First-principles data

Task: estimate the r2SCAN+rVV10 result for rhombohedral Li$_2$GeTeO$_6$ in R3.
Answer: calculated energy gap 4.12 eV
When it is measured, the band gap is 4.65 eV (powder, diffuse reflectance).

Task: estimate the HSE06 result for hexagonal Ga$_2$HfTe$_4$ in P6$_3$/mmc.
Answer: calculated energy gap 0.45 eV

Q: What does r2SCAN+U give for monoclinic Li$_2$NiMnO$_4$ in P2?
A: The calculated energy gap is 1.43 eV.

Q: What does r2SCAN give for rhombohedral Y$_2$Mn$_2$Fe$_{15}$ in R$\bar{3}$m?
A: The calculated energy gap is 0.00 eV.

Q: What does HSE06 give for tetragonal Cs$_2$AgPdCl$_5$ in P4/mmm?
A: The calculated energy gap is 1.68 eV.

Task: estimate the r2SCAN result for Ca4MgSe3F4 in R-3m.
Answer: calculated energy gap 3.14 eV

Q: What does r2SCAN give for orthorhombic NbRe$_2$B$_6$ in Cmcm?
A: The calculated energy gap is 0.00 eV.

Q: What does PBE give for orthorhombic BiScSe$_3$ in Pnma?
A: The calculated energy gap is 1.18 eV.

Task: estimate the r2SCAN result for RuP2O7 in P21.
Answer: calculated energy gap 0.62 eV

Q: What does GW (G0W0 from r2SCAN) give for beta-MgSO$_4$?
A: The calculated energy gap is 9.73 eV.

Task: estimate the HSE06 result for orthorhombic NaP in C222$_1$.
Answer: calculated energy gap 1.72 eV

Task: estimate the r2SCAN+U result for triclinic Fe$_3$(OH)F$_5$ in P1.
Answer: calculated energy gap 2.54 eV

Q: What does r2SCAN+D4 give for triclinic H$_4$SeO$_3$Cl$_2$ in P1?
A: The calculated energy gap is 3.32 eV.

Task: estimate the HSE06 result for tetragonal Mg$_2$GeSe$_4$ in I$\bar{4}$2m.
Answer: calculated energy gap 3.02 eV
When Mg2GeSe4 (orthorhombic, Pnma) is measured, the band gap is 2.02 eV (single crystal).

Q: What does HSE06 give for CsCu2VS4 in Pma2?
A: The calculated energy gap is 2.02 eV.

Task: estimate the HSEsol result for ZnSc2S4 in Fd-3m.
Answer: calculated energy gap 1.43 eV
Measurements on ZnSc2S4 (Fd-3m) find an optical gap of 2.1 eV (at 300 K, by optical measurement).

Q: What does r2SCAN give for Ti2CoB2 in P4/mbm?
A: The calculated energy gap is 0.00 eV.

Task: estimate the HSE06 result for rhombohedral Ca$_6$WMoO$_{12}$ in R$\bar{3}$.
Answer: calculated energy gap 4.19 eV

Task: estimate the DD-r2SCANH result for triclinic NaF$_2$(BF$_4$) in P$\bar{1}$.
Answer: calculated energy gap 12.38 eV

Task: estimate the HSEsol result for vacancy-ordered double perovskite Cs$_2$TeCl$_6$.
Answer: calculated energy gap 3.39 eV
Measurements on it find an optical gap of 2.51 eV (powder, optical absorption edge).

Q: What does HSE06 give for rhombohedral KLaS$_2$ in R$\bar{3}$m?
A: The calculated energy gap is 3.51 eV.
In the lab, KLaS2 (R-3m) shows a band gap of 3.82 eV (doped, band edge in photoluminescence excitation).

Task: estimate the DD-r2SCANH with spin-orbit coupling result for rhombohedral BiGa(BO$_3$)$_2$ in R$\bar{3}$.
Answer: calculated energy gap 5.40 eV

Q: What does r2SCAN give for cubic KNaS in P$\bar{4}$3m?
A: The calculated energy gap is 2.88 eV.

Task: estimate the r2SCAN+U+rVV10 result for tetragonal Mn(BF$_4$)F in I$\bar{4}$.
Answer: calculated energy gap 5.02 eV